CdF$_4$Zn, 2D sheet | hybrid DFT (HSE06) | calculated E$_g$^dir 6.308 eV
pyrochlore Ge$_2$O$_7$Y$_2$, +2.4% uniaxial strain along [111], other dimensions held | DFT (PBE) | electron band mass 0.30 m0
CO$_4$Si in C222$_1$ | DFT (r2SCAN) | calculated E$_g$^dir 7.264 eV
1T-Se$_2$Sn, +2% uniaxial strain along [1-100] | rev-vdW-DF2 | lowest ω$_{opt}$(Γ) (< 0 if imaginary) 121.2 cm⁻¹
GeN$_2$OSi in Cm, -1.5% uniaxial strain along [100] | GLLB-SC | electron band mass 0.46 m0
Ta5Nb in P2/m, +1% biaxial strain in the (001) plane | DFT (PBEsol) | calculated energy gap 0.00 eV
zincblende GaN, -1.2% biaxial strain in the (110) plane | PET-OMat-S (machine-learned potential) | V/N 11.5 Å3/atom [expt.: unstrained GaN (P63mc): volume = 11.52 Å³/atom (diffraction)]
CoHf$_6$Ni$_3$Si$_6$ in Cm | SCAN | density of states within about 0.4 eV of the Fermi energy 0.497 states/eV per atom
Fe$_2$LuO$_4$ in C2/m, +2% biaxial strain in the (001) plane | DFT (PBE) | V/N 12.4 Å3/atom [expt.: unstrained Fe2LuO4 (R-3m): volume = 12.34 Å³/atom (diffraction)]
CaCoF$_4$ in C2/c | PBE+U | a-axis lattice constant 11.69 Å | lattice parameter b 5.400 Å | unit-cell edge length c 5.416 Å | β angle of the conventional unit cell 114.9 deg
Hf$_2$InN$_5$Sc$_2$ in R$\bar{3}$m, -2% uniaxial strain along [11-20] | DFT (PBE) | V/N 13.0 Å3/atom
Al$_2$AsP in R3m | DFT (PBEsol) | V/N 21.7 Å3/atom
AlAs$_3$GaIn$_2$Sb in Cm, -4.5% uniaxial strain along [100] | DFT (PBEsol) | a-axis lattice constant 13.45 Å | lattice parameter b 4.267 Å | unit-cell edge length c 7.432 Å | ρ 5.306 g/cc | average nearest-neighbour interatomic distance 2.524 Å | distance from aluminum to the closest atom in its first coordination shell 2.420 Å
AlC$_2$V in P6$_3$mc | optB88-vdW | enthalpy of formation -0.07 eV atom⁻¹
GeSi3O8 in C2/m, +0.5% biaxial strain in the (001) plane | DFT (PBE) | hole effective mass (harmonic mean over directions) 1.313 m0
HgSe$_2$Zn in P6$_3$mc | DFT (PBE) | V/N 27.0 Å3/atom
TiPdNi2Si4 in Pm | DFT-LDA | V/N 13.0 Å3/atom
Al4PN3 in Cm | WC (remark: doubtful: the gap is so narrow that the bands may be inverted) | hole effective mass (harmonic mean over directions) 0.387 m0
Co2PBr in P-6m2, -1.5% biaxial strain in the (0001) plane | DFT (PBE) (remark: without LO-TO splitting) | highest optical phonon frequency at Γ 417 cm⁻¹
BrCs$_3$I$_2$ in P4/mmm, +1% biaxial strain in the (001) plane | DFT (PBEsol) | lowest ω$_{opt}$(Γ) (< 0 if imaginary) 24.79 cm⁻¹
Mg$_3$O$_2$Te in P$\bar{3}$m1 | SevenNet-0 (machine-learned potential) (remark: doubtful: it relaxed to a cell whose proportions differ from the given one's by over 8%) | bulk modulus B 91 GPa
α-GeTe in R3m, +2% biaxial strain in the (0001) plane | DFT-LDA | strain energy 6.382 meV/atom | mean in-plane stress σ$_∥$ (positive = tensile) 1.981 GPa
SnSiO4 in Cc, +2.4% uniaxial strain along [010], other dimensions held | DFT (PBEsol) | strain energy 1.008 meV/atom | uniaxial stress (tension positive) 1.152 GPa
Li$_2$NbO$_6$Ta in Pmm2 | PBE0@PBE | calculated E$_g$^dir 4.650 eV